Calculated properties

Q: What does GGA-PBEsol give for Ga5Sb4As in R3m?
A: The length of lattice vector a is 4.264 Å, the cell length c is 52.16 Å, the calculated density is 5.523 g/cm^3 and the avg. NN distance r$_{NN}$ is 2.585 Å.

Task: estimate the GGA-PBEsol result for In3Al3PAs5 in Cm (-4.5% uniaxial strain along [001]).
Answer: length of lattice vector a 18.34 Å, lattice constant b 4.144 Å, cell length c 7.887 Å, calculated density 4.713 g/cm^3, avg. NN distance r$_{NN}$ 2.466 Å and shortest In–neighbor distance in the first coordination shell 2.555 Å

Task: estimate the PBE+U result for GdTlW$_2$O$_8$ in C2/c.
Answer: length of lattice vector a 11.11 Å, lattice constant b 10.84 Å, cell length c 7.488 Å and interaxial angle β in the conventional cell 130.4 deg

Task: estimate the GGA-PBE result for CaPbSn2O6 in Amm2 (at 4 GPa).
Answer: length of lattice vector a 4.127 Å, lattice constant b 8.018 Å, cell length c 8.018 Å, calculated density 7.268 g/cm^3, avg. NN distance r$_{NN}$ 2.148 Å and shortest Pb–neighbor distance in the first coordination shell 2.503 Å

Q: What does GGA-PBEsol give for LiInHf2O6 in R3 (+2% uniaxial strain along [0001])?
A: The length of lattice vector a is 5.357 Å, the cell length c is 14.73 Å, the calculated density is 7.821 g/cm^3, the avg. NN distance r$_{NN}$ is 2.041 Å, the shortest O–neighbor distance in the first coordination shell is 2.020 Å and the longest O–neighbour distance in the first coordination sphere is 2.250 Å.

Q: What does r²SCAN give for orthorhombic NbWTi₂O₈ in #71 (+4.5% axial strain in the [100] direction)?
A: The length of lattice vector a is 6.102 Å, the lattice constant b is 6.552 Å, the cell length c is 6.701 Å, the calculated density is 6.204 g/cm^3, the avg. NN distance r$_{NN}$ is 1.987 Å and the shortest Ti–neighbor distance in the first coordination shell is 1.990 Å.

Task: estimate the r²SCAN result for HfTi$_7$Si$_7$Ge in Pm (external pressure of 3 GPa).
Answer: length of lattice vector a 6.538 Å, lattice constant b 3.642 Å, cell length c 10.02 Å, calculated density 5.447 g/cm^3, avg. NN distance r$_{NN}$ 2.483 Å and shortest Hf–neighbor distance in the first coordination shell 2.622 Å

Task: estimate the PBE+U result for CdNiCr2O6 in P1.
Answer: length of lattice vector a 5.092 Å, lattice constant b 5.135 Å and cell length c 5.561 Å

Task: estimate the GGA-PBEsol result for Y$_2$Sc$_2$InN$_5$ in C2/m.
Answer: length of lattice vector a 10.99 Å, lattice constant b 3.320 Å, cell length c 8.056 Å, calculated density 5.897 g/cm^3 and avg. NN distance r$_{NN}$ 2.276 Å

Q: What does GGA-PBE give for Cr3AuGe6 in C2/m?
A: The length of lattice vector a is 6.474 Å, the lattice constant b is 3.924 Å, the cell length c is 13.91 Å and the interaxial angle β in the conventional cell is 98.70 deg.

Task: estimate the LDA result for a nanosheet of CoCrS$_2$Br$_2$.
Answer: length of lattice vector a 3.375 Å, lattice constant b 4.460 Å, avg. NN distance r$_{NN}$ 2.299 Å and height difference Δz between the highest and lowest atoms 5.450 Å

Task: estimate the GGA-PBEsol result for Sr$_2$GaAl$_2$Ge in Pmm2.
Answer: length of lattice vector a 4.348 Å, lattice constant b 4.703 Å, cell length c 7.509 Å, calculated density 4.018 g/cm^3, avg. NN distance r$_{NN}$ 2.806 Å and shortest Al–neighbor distance in the first coordination shell 2.488 Å

Task: estimate the GGA-PBEsol result for ZnCdSeTe in P3m1 (biaxial ε$_∥$ = +1%, (11$\bar{2}$0) plane).
Answer: length of lattice vector a 4.305 Å, cell length c 21.44 Å, calculated density 5.617 g/cm^3, avg. NN distance r$_{NN}$ 2.581 Å, shortest Cd–neighbor distance in the first coordination shell 2.630 Å and longest Cd–neighbour distance in the first coordination sphere 2.819 Å

Task: estimate the LDA result for Li$_2$ScTa in Pmm2.
Answer: length of lattice vector a 2.717 Å, lattice constant b 5.229 Å, cell length c 5.008 Å, calculated density 5.595 g/cm^3, avg. NN distance r$_{NN}$ 2.705 Å and shortest Ta–neighbor distance in the first coordination shell 2.717 Å

Q: What does GGA-PBE give for BiSbS$_3$ in C2 (biaxial ε$_∥$ = +3.6%, (100) plane)?
A: The length of lattice vector a is 10.22 Å, the lattice constant b is 8.528 Å, the cell length c is 7.224 Å, the calculated density is 4.674 g/cm^3, the avg. NN distance r$_{NN}$ is 2.537 Å and the shortest Bi–neighbor distance in the first coordination shell is 2.610 Å.

Task: estimate the GGA-PBEsol result for TiWTe$_8$ in P422.
Answer: length of lattice vector a 6.427 Å, cell length c 6.765 Å, calculated density 7.443 g/cm^3, avg. NN distance r$_{NN}$ 2.816 Å, shortest W–neighbor distance in the first coordination shell 2.812 Å and longest W–neighbour distance in the first coordination sphere 2.812 Å

Task: estimate the LDA result for HfTi$_5$N$_6$ in C2/m.
Answer: length of lattice vector a 9.918 Å, lattice constant b 2.998 Å, cell length c 8.467 Å, calculated density 7.319 g/cm^3, avg. NN distance r$_{NN}$ 2.078 Å and interaxial angle β in the conventional cell 115.2 deg

Q: What does GGA-PBE give for In3Al2As5 in Cm (-1.5% biaxial strain in the (100) plane)?
A: The length of lattice vector a is 14.06 Å, the lattice constant b is 4.178 Å, the cell length c is 10.23 Å, the calculated density is 4.857 g/cm^3, the avg. NN distance r$_{NN}$ is 2.538 Å and the shortest As–neighbor distance in the first coordination shell is 2.456 Å.

Q: What does GGA-PBE give for TmV$_2$Sn$_2$ in Pbcm?
A: The length of lattice vector a is 9.147 Å, the lattice constant b is 7.726 Å and the cell length c is 5.894 Å.

Q: What does GGA-PBEsol give for brookite (TiO$_2$) (biaxial ε$_∥$ = +0.5%, (001) plane)?
A: The length of lattice vector a is 5.141 Å, the lattice constant b is 9.219 Å, the cell length c is 5.418 Å, the calculated density is 4.131 g/cm^3, the avg. NN distance r$_{NN}$ is 1.879 Å and the shortest O–neighbor distance in the first coordination shell is 1.859 Å.
In the lab, TiO2 (oP24, Pbca) shows a = 9.19 Å (on the paper's own axes). In the lab, unstrained TiO2 (brookite, Pbca) shows a density of 4.1 g/cm³ (specific gravity).

Q: What does GGA-PBE give for rhombohedral BaTiO3 in R3m (-0.5% uniaxial strain along [0001])?
A: The length of lattice vector a is 5.751 Å, the cell length c is 7.061 Å, the calculated density is 5.744 g/cm^3, the avg. NN distance r$_{NN}$ is 2.059 Å, the shortest Ba–neighbor distance in the first coordination shell is 2.796 Å and the longest Ba–neighbour distance in the first coordination sphere is 2.968 Å.
In the lab, unstrained BaTiO3 (R3m) shows a = 5.656, c = 6.953 Å (diffraction). In the lab, unstrained BaTiO3 (phase not stated) shows a density of 5.9 g/cm³ (described as isotropic).

Q: What does GGA-PBE give for Pb$_2$ZrTiO$_6$ in Pmm2?
A: The length of lattice vector a is 4.034 Å, the lattice constant b is 7.986 Å, the cell length c is 4.452 Å, the calculated density is 7.519 g/cm^3, the avg. NN distance r$_{NN}$ is 2.044 Å and the shortest Pb–neighbor distance in the first coordination shell is 2.488 Å.

Task: estimate the r²SCAN result for AgNO$_3$ in R3m.
Answer: length of lattice vector a 5.089 Å, cell length c 8.121 Å, calculated density 4.646 g/cm^3 and avg. NN distance r$_{NN}$ 1.533 Å
In experiments on AgNO3 (orthorhombic, Pbca), the density is 4352 kg/m³ (293 K).

Task: estimate the GGA-PBE result for ScFe2Ge2 in Pbcm.
Answer: length of lattice vector a 7.662 Å, lattice constant b 7.256 Å and cell length c 5.178 Å

Task: estimate the GGA-PBE result for GeSi3C3Sn in P3m1 (+0.8% uniaxial strain along [11-20]).
Answer: length of lattice vector a 3.404 Å, cell length c 11.39 Å, calculated density 4.504 g/cm^3, avg. NN distance r$_{NN}$ 1.969 Å, shortest Sn–neighbor distance in the first coordination shell 2.135 Å and longest Sn–neighbour distance in the first coordination sphere 2.137 Å

Q: What does GGA-PBEsol give for Pb$_3$HgSnS$_5$ in I4mm (external pressure of 2 GPa)?
A: The length of lattice vector a is 4.076 Å, the cell length c is 28.41 Å, the calculated density is 7.748 g/cm^3, the avg. NN distance r$_{NN}$ is 2.751 Å, the shortest S–neighbor distance in the first coordination shell is 2.635 Å and the longest S–neighbour distance in the first coordination sphere is 3.027 Å.

Task: estimate the GGA-PBEsol result for L10 FeNi in P4/mmm (-3% uniaxial strain along [110]).
Answer: length of lattice vector a 2.451 Å, cell length c 3.564 Å, calculated density 8.896 g/cm^3, avg. NN distance r$_{NN}$ 2.451 Å, shortest Fe–neighbor distance in the first coordination shell 2.451 Å and longest Fe–neighbour distance in the first coordination sphere 2.513 Å
In the lab, unstrained FeNi (tetrataenite, P4/mmm) shows a = 2.533, c = 3.582 Å (X-ray diffraction) and a density of 8.275 g/cm³ (calculated from cell).

Q: What does GGA-PBEsol give for ZrTa$_2$TiSi$_4$ in Pmmm (external pressure of 3 GPa)?
A: The length of lattice vector a is 3.604 Å, the lattice constant b is 4.527 Å, the cell length c is 7.508 Å, the calculated density is 8.315 g/cm^3, the avg. NN distance r$_{NN}$ is 2.580 Å and the shortest Ta–neighbor distance in the first coordination shell is 2.582 Å.

Task: estimate the GGA-PBE result for HfZrNbN3 in Imm2 (+0.75% biaxial strain in the (100) plane).
Answer: length of lattice vector a 3.178 Å, lattice constant b 4.537 Å, cell length c 9.723 Å, calculated density 9.585 g/cm^3, avg. NN distance r$_{NN}$ 2.243 Å and shortest Zr–neighbor distance in the first coordination shell 2.269 Å

Q: What does GGA-PBEsol give for W2MoN3 in P-6m2 (-1% biaxial strain in the (0001) plane)?
A: The length of lattice vector a is 2.816 Å, the cell length c is 8.646 Å, the calculated density is 14.14 g/cm^3, the avg. NN distance r$_{NN}$ is 2.151 Å, the shortest W–neighbor distance in the first coordination shell is 2.129 Å and the longest W–neighbour distance in the first coordination sphere is 2.173 Å.

Q: What does GGA-PBEsol give for GaAl$_2$B$_3$N$_6$ in Cm (-3% uniaxial strain parallel to [100])?
A: The length of lattice vector a is 10.26 Å, the lattice constant b is 2.842 Å, the cell length c is 6.878 Å, the calculated density is 4.114 g/cm^3, the avg. NN distance r$_{NN}$ is 1.654 Å and the shortest Ga–neighbor distance in the first coordination shell is 1.832 Å.

Task: estimate the GGA-PBE result for ScSb$_3$Se$_3$Te$_3$ in Cm.
Answer: length of lattice vector a 14.68 Å, lattice constant b 4.057 Å, cell length c 11.24 Å, calculated density 5.126 g/cm^3, avg. NN distance r$_{NN}$ 2.746 Å and interaxial angle β in the conventional cell 94.55 deg